Computed values

crystal & symmetry & functional & volume [Å³/atom] & expt. \\
\hline
CuZnAl & F-43m & r2SCAN meta-GGA & 15.5 & - \\
CsCdScTe$_3$ & Cmcm & r2SCAN+rVV10 & 35.0 & - \\
LiMoO$_3$F & P2$_1$/m & HSE06 hybrid DFT & 11.8 & - \\
Cs$_2$PtHgCd & Immm & r2SCAN meta-GGA & 34.4 & - \\
CdBeGeSe4 & I-4 & r2SCAN+rVV10 & 23.9 & - \\
Ca₂TlN & R3̄m, No. 166 & DFT-LDA & 21.4 & - \\
SrCuAl2Si & I4mm & r2SCAN meta-GGA & 19.0 & - \\
Li$_3$Sn$_2$ & I4/mmm & GGA-PBEsol & 19.0 & - \\
Hg2ICl & I4mm & HSE06+D3 & 30.9 & - \\
chalcopyrite LiGaTe$_2$ & - & r2SCAN meta-GGA & 30.1 & - \\
HfNI & Cmcm & r2SCAN+D4 & 25.4 & - \\
ordered Na$_{0.5}$Li$_{1.5}$AuIn & P-4m2 & r2SCAN meta-GGA & 18.1 & - \\
Hg$_2$Ge$_2$O$_5$ & C2 & HSE06 hybrid DFT & 19.1 & - \\
Ga$_5$Cr$_3$O$_{12}$ & I2$_1$3 & r2SCAN+U & 10.0 & - \\
KF$_3$ & I4/mcm & HSE06 hybrid DFT & 16.5 & - \\
CsCd4As3 & P-43m & r2SCAN meta-GGA & 33.2 & CsCd4As3 (P4/mmm): volume = 27.29 Å³/atom (200 K, diffraction) \\